Formula; Symmetry; Case; Theory; Remark; Result; expt.
tetragonal ordered Mg0.5Zn0.5Te; I-42d; biaxial ε_∥ = +1%, (110) plane; HSE06; without LO-TO splitting; highest Γ-point phonon frequency 257 1/cm; -
Mo3S2SeTe3; Cm; at 4 GPa; rVV10; -; average volume per atom 21 Å3/atom; -
tetragonal CdPdYGe2; I-4m2; -; HSE06; -; lowest zone-center optical phonon frequency (negative if imaginary) 73.70 1/cm; -
rhombohedral PbSi4C5; R3m; -; PBEsol; -; lowest zone-center optical phonon frequency (negative if imaginary) 75.86 1/cm; -
rhombohedral ThNF; R-3m; biaxial ε_∥ = +1.5%, (0001) plane; HSE06; -; ε_zz (z normal to the (0001) plane) -1.265 %; -
hexagonal Al2Pt3La; P6/mmm; -; HSE06; doubtful; electronic density of states near the Fermi level (within about 0.4 eV) 0.346 states/eV per atom; -
tetragonal ordered AlP0.75As0.25; I-42m; uniaxial strain ∥ [001]: +2.4%; PBEsol; -; "energy difference ΔE with respect to the unstrained lattice 3.061 meV atom⁻¹; σ (uniaxial, tension positive) 2.024 GPa"; -
orthorhombic AgAuCa; Imm2; -; PET-OMAD-S (machine-learned potential); without LO-TO splitting; highest Γ-point phonon frequency 205 1/cm; -
monoclinic ZrSnNa2Se2S2; P2/m; -; LDA; -; Γ-point frequency of the computational cell's topmost phonon branch 275.2 1/cm; -
beta-SeO2; -; biaxial ε_∥ = +0.8%, (001) plane; evGW@r²SCAN; -; theoretical lowest direct bandgap 6.544 eV; -
Ge3C; R-3m; -; r²SCAN; -; formation energy per atom 0.5 eV/atom; -
orthorhombic GaAlAu4Mg2Ca2; C222; biaxial ε_∥ = -4.5%, (010) plane; PET-OMat-S (machine-learned potential); -; "energy difference ΔE with respect to the unstrained lattice 18.06 meV atom⁻¹; average in-plane stress (tensile positive) -3.206 GPa"; -
phase III KNO3; -; -; MACE-MPA-0 (machine-learned potential); -; average volume per atom 17 Å3/atom; volume 15.04 Å³/atom (123 K, diffraction)
triclinic ScSnRbF6; P1; -; HSE06; -; theoretical bandgap energy 5.8 eV; -
trigonal Cd2Ag2Ba3As4; P-3m1; -; r²SCAN; -; average volume per atom 28 Å3/atom; -
trigonal Sn2ZrSe6; P-3m1; same cell size and shape as ZrPt2Se6; rVV10; -; lowest zone-center optical phonon frequency (negative if imaginary) 35.06 1/cm; -
XeBr2; I4/mmm; -; r²SCAN+D3(BJ); without LO-TO splitting; highest Γ-point phonon frequency 298 1/cm; -
rhombohedral Sn6Cu3NiCo2; R-3; at p = 8 GPa; PBEsol; -; lowest zone-center optical phonon frequency (negative if imaginary) 82.17 1/cm; -
triclinic Bi3SbO8; P-1; -; HSE06; doubtful: it includes the strain energy of another functional's geometry; ΔH_mix relative to BiO2 (C2/c) and SbO2 (C2/c) -107.5 meV atom⁻¹; -
tetragonal NiRh2MgC; P4/mmm; biaxial ε_∥ = -0.8%, (110) plane; HISS; -; theoretical bandgap energy 0.0 eV; -
YHfAl6; P-6m2; -; r²SCAN; -; average volume per atom 18 Å3/atom; -
orthorhombic MoNbGe2Si2; Amm2; -; r²SCAN; -; lowest zone-center optical phonon frequency (negative if imaginary) 145.0 1/cm; -
tetragonal ordered In0.5Al0.5P; I-42d; +3% (001) biaxial strain, out-of-plane dimension fixed; rVV10; -; "energy difference ΔE with respect to the unstrained lattice 19.38 meV atom⁻¹; average in-plane stress (tensile positive) 4.109 GPa"; -
hexagonal CdNaSb; P63/mmc; -; HSE06; -; "density ρ 4.937 g/cc; average nearest-neighbor distance 3.019 Å; unit-cell edge length a 4.796 Å; lattice constant c 8.682 Å; avg. NN distance at the Na site (12 neighbors) 3.519 Å"; -